Simulation summary

trigonal barium tantalum oxide (Ba₅Ta₄O₁₅) (space group P3̄m1), Pb on the Ta site (3-fold site), 1 of 4 replaced
functional: DFT (r2SCAN)
lattice constant a: 5.822 Å
lattice constant c: 12.05 Å
mean distance from the doped site to its 3 nearest neighbours: 2.085 Å
change in volume per atom: 2.469 %

Ta3CN2 (space group P-6m2), O substituting for N (site 1 of 2), 1 in 16
functional: DFT (r2SCAN)
lattice constant a: 2.970 Å
lattice constant c: 17.29 Å
mean distance from the doped site to its 6 nearest neighbours: 2.277 Å
change in volume per atom: 0.084 %

tetragonal ordered W₀.₅Mo₀.₅Pt₂ (space group P4/mmm)
functional: DFT (r2SCAN)
lattice constant a: 2.766 Å
lattice constant c: 11.98 Å
density: 19.21 g/cm³
mean distance to the nearest neighbour: 2.732 Å
shortest distance between two atoms: 2.732 Å

monoclinic NbSeBr₃ (space group P2/c)
functional: r2SCAN+D3(BJ)
lattice constant a: 6.620 Å
lattice constant b: 6.936 Å
lattice constant c: 12.55 Å

rhombohedral Bi (space group R3̄m), Ag substitutional, 1 of 32 replaced
functional: DFT (r2SCAN)
lattice constant a: 4.504 Å
lattice constant c: 12.28 Å
mean distance from the doped site to its 6 nearest neighbours: 3.186 Å
change in volume per atom: -2.259 %

Y2Sc2CSn2 (space group I4/mmm)
functional: DFT (r2SCAN)
lattice constant a: 4.534 Å
lattice constant c: 15.73 Å
density: 5.311 g/cm³
mean distance to the nearest neighbour: 2.576 Å
shortest distance between two atoms: 2.267 Å

monoclinic Ca-Zn-Al compound CaZnAl (space group C2/m)
functional: DFT (r2SCAN)
lattice constant a: 9.602 Å
lattice constant b: 5.559 Å
lattice constant c: 5.594 Å

cubic Pu-Zn compound PuZn₂ (space group Fd3̄m), Hf on the Pu site, 1 of 8 replaced
functional: DFT (PBEsol)
lattice constant a: 7.493 Å
mean distance from the doped site to its 16 nearest neighbours: 3.115 Å
change in volume per atom: -1.680 %

L12 Ni₃Fe, vanadium on the Ni site, 1 of 24 replaced
functional: DFT (PBEsol)
remark: doubtful
lattice constant a: 3.495 Å
mean distance from the doped site to its 12 nearest neighbours: 2.484 Å
change in volume per atom: 0.523 %

trigonal lanthanum yttrium oxide (La₂YO₃) (space group P3̄m1)
functional: DFT (r2SCAN)
lattice constant a: 3.510 Å
lattice constant c: 8.961 Å

CaAu2Al (space group P63/mmc), Ni substituting for Au, 25% Ni
functional: DFT (r2SCAN)
lattice constant a: 4.355 Å
lattice constant c: 10.00 Å
mean distance from the doped site to its 11 nearest neighbours: 2.918 Å
change in volume per atom: -1.743 %

orthorhombic cesium mercury indium selenide (CsHg₂InSe₄) (space group I222)
functional: hybrid DFT (HSE06)
lattice constant a: 6.893 Å
lattice constant b: 8.691 Å
lattice constant c: 9.614 Å

triclinic S₄O₁₅I₂ (space group P1)
functional: r2SCAN+D3(BJ)
lattice constant a: 5.360 Å
lattice constant b: 6.719 Å
lattice constant c: 9.016 Å

orthorhombic barium calcium zinc selenide (BaCaZnSe₃) (space group Cmcm), La on the Ba site, 1 of 6 replaced
functional: DFT (r2SCAN)
lattice constant a: 4.260 Å
lattice constant b: 13.90 Å
lattice constant c: 10.99 Å
mean distance from the doped site to its 6 nearest neighbours: 3.178 Å
change in volume per atom: -1.739 %

rhombohedral hafnium titanium aluminum carbide (Hf₂Ti₃Al₂C₃) (space group R3̄m), Ta on the Ti site (3-fold site), 1 of 12 replaced
functional: DFT (r2SCAN)
lattice constant a: 3.160 Å
lattice constant c: 49.40 Å
mean distance from the doped site to its 3 nearest neighbours: 2.156 Å
change in volume per atom: 0.049 %

orthorhombic ordered ZrSn₀.₅Ge₀.₅ (space group Pmc2₁)
functional: DFT (r2SCAN)
lattice constant a: 4.083 Å
lattice constant b: 5.615 Å
lattice constant c: 7.305 Å
density: 7.413 g/cm³
mean distance to the nearest neighbour: 2.779 Å
mean distance from Sn to its 9 nearest neighbours: 2.920 Å

tetragonal Li₄OBr₂ (space group I4/mmm), Zn on the Li site (10-fold site), 1 of 36 replaced
functional: hybrid DFT (HSE06)
lattice constant a: 3.922 Å
lattice constant c: 13.98 Å
mean distance from the doped site to its 2 nearest neighbours: 2.099 Å
change in volume per atom: 2.162 %

orthorhombic In₃GeO₆ (space group Cmc2₁), Sn on the In site (5-fold site), 1 of 12 replaced
functional: DFT (r2SCAN)
lattice constant a: 8.595 Å
lattice constant b: 10.80 Å
lattice constant c: 5.609 Å
mean distance from the doped site to its 5 nearest neighbours: 2.359 Å
change in volume per atom: 0.551 %

tetragonal Ca-Y compound CaY₈ (space group I4/mmm)
functional: DFT (r2SCAN)
lattice constant a: 10.90 Å
lattice constant c: 5.153 Å
density: 4.075 g/cm³
mean distance to the nearest neighbour: 3.536 Å
shortest distance between two atoms: 3.515 Å

Fe2Si (space group P-3m1), Pd substituting for Si, 1 in 12
functional: DFT (PBEsol)
lattice constant a: 3.904 Å
lattice constant c: 4.795 Å
mean distance from the doped site to its 8 nearest neighbours: 2.477 Å
change in volume per atom: 1.483 %

La2OSeF2 (space group R-3m)
functional: DFT (r2SCAN)
lattice constant a: 4.154 Å
lattice constant c: 44.63 Å
experiment: a = 4.181, c = 44.782 Å (single crystal, single-crystal X-ray diffraction)

tetragonal Nb-Au compound Nb₃Au₂ (space group I4/mmm), Cu on the Au site, 1 of 10 replaced
functional: DFT (r2SCAN)
lattice constant a: 3.389 Å
lattice constant c: 15.23 Å
mean distance from the doped site to its 14 nearest neighbours: 2.990 Å
change in volume per atom: -1.124 %

orthorhombic hafnium iron boride (HfFe₅B₂) (space group Immm), Ni on the Fe site (9-fold site), 1 of 15 replaced
functional: DFT (r2SCAN)
lattice constant a: 3.212 Å
lattice constant b: 6.538 Å
lattice constant c: 8.380 Å
mean distance from the doped site to its 9 nearest neighbours: 2.363 Å
change in volume per atom: -0.413 %

tetragonal Co-Pt-Ni-Al compound CoPtNi₂Al₄ (space group I4/mmm)
functional: DFT (r2SCAN)
lattice constant a: 5.863 Å
lattice constant c: 5.831 Å

C15 TiCo₂, Cu on the Co site, 1 of 16 replaced
functional: DFT (r2SCAN)
lattice constant a: 6.593 Å
mean distance from the doped site to its 6 nearest neighbours: 2.355 Å
change in volume per atom: 0.690 %

monoclinic ordered In₀.₆₂₅Al₀.₃₇₅P₀.₂₅As₀.₇₅ (space group Cm), C on the P site (next to 2 Al and 2 In), 1 of 4 replaced
functional: DFT (r2SCAN)
lattice constant a: 27.29 Å
lattice constant b: 4.064 Å
lattice constant c: 7.170 Å
mean distance from the doped site to its 4 nearest neighbours: 2.150 Å
change in volume per atom: -3.066 %

hexagonal tantalum molybdenum chromium nitride (Ta₂MoCrN₄) (space group P6̄m2), vanadium on the Cr site, 1 of 4 replaced
functional: DFT (r2SCAN)
lattice constant a: 2.843 Å
lattice constant c: 11.33 Å
mean distance from the doped site to its 6 nearest neighbours: 2.068 Å
change in volume per atom: 0.236 %

trigonal tin bismuth sulfide (SnBi₄S₇) (space group P3̄m1)
functional: r2SCAN+rVV10
lattice constant a: 4.027 Å
lattice constant c: 22.05 Å

β-CuCNS (space group P6₃mc), Nb on the Cu site, 1 of 8 replaced
functional: hybrid DFT (HSE06)
lattice constant a: 3.921 Å
lattice constant c: 10.94 Å
mean distance from the doped site to its nearest neighbour: 2.054 Å
change in volume per atom: 1.506 %

Ti4NiGe3 (space group I4/mcm)
functional: DFT (PBEsol)
lattice constant a: 9.740 Å
lattice constant c: 4.943 Å
density: 6.629 g/cm³
mean distance to the nearest neighbour: 2.521 Å
shortest distance between two atoms: 2.427 Å

monoclinic ordered In₀.₅Ga₁.₅NSb (space group C2), Sn on the Sb site, 25% Sn-doped
functional: DFT (r2SCAN)
lattice constant a: 11.62 Å
lattice constant b: 5.387 Å
lattice constant c: 5.575 Å
mean distance from the doped site to its 4 nearest neighbours: 2.675 Å
change in volume per atom: 0.362 %

rhombohedral ruthenium nickel silicide (RuNi₃Si₄) (space group R3), Bi on the Si site (next to 6 Ni, 1 Ru and 6 Si), 1 of 16 replaced
functional: DFT (r2SCAN)
lattice constant a: 6.409 Å
lattice constant c: 8.093 Å
mean distance from the doped site to its 13 nearest neighbours: 2.778 Å
change in volume per atom: 4.112 %